DFT results

Task: estimate the DFT-LDA result for the (100) neptunium diarsenide surface in P4/nmm, tetragonal (3.9 Å film) (remark: doubtful: it includes the strain energy of another functional's geometry).
Answer: surface energy σ 1.47 J m-2

Task: estimate the OFR2 result for Ru3GaAl2 in Cmmm.
Answer: DOS within ~0.2 eV of EF 0.812 states/eV per atom

Q: What does HISS+SOC give for the (010) strontium metavanadate surface in C2/m, monoclinic (5.4 Å film)?
A: The theoretical Eg^dir is 4.423 eV.

Task: estimate the GGA-PBEsol result for As(Se) (6-fold site) in CsGaSe2 in C2, monoclinic (1 in 16).
Answer: a-axis lattice constant 12.79 angstrom, b lattice parameter 7.555 angstrom, c-axis lattice parameter 6.272 angstrom, mean dopant–neighbour distance over the 2 closest atoms 2.451 angstrom and change in cell volume per atom -0.226 %

Task: estimate the vdW-DF-cx result for shandite-type Ni3In2Se2.
Answer: DOS within ~0.4 eV of EF 0.518 states/eV per atom

Q: What does r2SCAN+SOC give for V(Hf)^× (site 1 of 2) in Hf2Zr2MoC5 in R3m, rhombohedral (30-atom cell, from the pure elements) (remark: doubtful: it includes the strain energy of another functional's geometry)?
A: The formation energy E_f is 9.53 eV.

Task: estimate the GGA-PBEsol result for Se(Si) in antifluorite magnesium silicide (1 in 16) (remark: doubtful).
Answer: energy of substitution -1.16 eV

Task: estimate the r2SCAN+rVV10 result for MgPd4Sn2 in R-3m.
Answer: DOS within ~0.4 eV of EF 0.443 states/eV per atom

Task: estimate the EAM (force field) result for Ti3Co2Al3 in P-62m, hexagonal (remark: doubtful: it relaxed to a cell whose proportions differ from the given one's by over 8%; without LO-TO splitting).
Answer: highest Γ-point phonon frequency 280 cm^-1

Q: What does HSE give for vanadyl molybdate in P4/n, tetragonal (remark: doubtful)?
A: The theoretical largest energy gap near the Fermi level is 2.463 eV.
In experiments on it, the band gap is 1.6 eV (photoacoustic spectroscopy).

Q: What does r²SCAN give for a (110) film of Cu4Al (about 12 Å thick ({210} on the underlying cubic axes), with Pt for the outermost Cu)?
A: The DOS within ~0.2 eV of EF is 0.311 states/eV per atom.

Q: What does r²SCAN give for Zn(i)^× in CdZn2Se3 in I-4m2, tetragonal (30-atom cell)?
A: The largest atomic shift in the host crystal is 0.202 angstrom.